First-principles data

When 3R-AlCuO₂ is calculated with PET-MAD-S 1.6 (machine-learned potential), the volume is 9.9 Å³ per atom. In experiments on AlCuO2 (R-3m), the volume is 10.04 Å³/atom (diffraction).

We ran WC on IrCoCu2Al6 [P3m1] (remark: doubtful: it includes the strain energy of another functional's geometry) and found that its formation energy is -0.50 eV per atom.

We ran PBEsol on hexagonal BiK₃ [P6₃/mmc] (under 2 GPa pressure) (remark: doubtful: the gap is so narrow that the bands may be inverted) and found that its directionally averaged hole effective mass (harmonic mean) is 1.096 m0.

When Mg4CdHgSe6 [P1] is calculated with WC (remark: doubtful: it includes the strain energy of another functional's geometry), the formation energy is -0.95 eV per atom.

We ran r2SCAN+D3(BJ) on MoCl₆ [P3̄1m] (under 0.5 GPa pressure) and found that its m_e* is 0.96 m0.

When C₅H₄N₂O₃Te₂ [P1̄] is calculated with HSE06+D3(BJ) (remark: doubtful), the m_e* is 2.04 m0.

When TiCaCl₅ [C2/c] is calculated with PBEsol+DMFT, the largest local d moment surviving at long times in the paramagnet is 1.000 Bohr magnetons and the largest instantaneous d-shell magnetic moment is 1.394 Bohr magnetons.

We ran BEEF-vdW on Hg₂CdMgTe₄ [I4̄m2] (remark: doubtful: it includes the strain energy of another functional's geometry) and found that its formation energy is -0.20 eV per atom.

When NaTaF6 [R-3m] is calculated with AM05 (remark: doubtful: it includes the strain energy of another functional's geometry), the formation energy is -3.09 eV per atom.

We ran PET-OMat-S (machine-learned potential) on CoRu6Cu5 [Immm] and found that its compression modulus is 202 GPa.

When In₃Co₃Pd₄Ni₂ [P3m1] is calculated with vdW-DF-C09, the density of electronic states g(E) within roughly 0.4 eV on either side of the Fermi level is 1.161 states/eV per atom, the electron spin polarization in an energy window around E_F is -57.93 % and the largest local spin magnetic moment μ_spin is 1.765 Bohr magnetons.

We ran MGGAC on TiLa₂N₂Se₂ [I4/mmm] and found that its directionally averaged hole effective mass (harmonic mean) is 0.341 m0.

We ran r2SCAN+rVV10 on MnPt2Se6 [C2/m] (spins ferromagnetic) and found that its volume is 22.4 Å³ per atom.

When Nb₂WV₂ [R3̄m] is calculated with r2SCAN, the C33 is 239.7 GPa, the C44 is 55.22 GPa, the Poisson's ratio from the Hill-averaged bulk and shear moduli is 0.426, the polycrystalline longitudinal sound velocity is 4.959 km/s, the polycrystalline transverse sound velocity is 1.779 km/s and the Debye temperature derived from elastic moduli is 240.7 K.

When Y₄SiPTeSe [Imma] (ordered C2/m structure with 50% unlike-atom pairs) is calculated with LDA, the computed electronic band gap is 0.00 eV.

When Ca₃SrO₄ [Pm3̄m] is calculated with HSE06, the computed electronic band gap is 5.03 eV.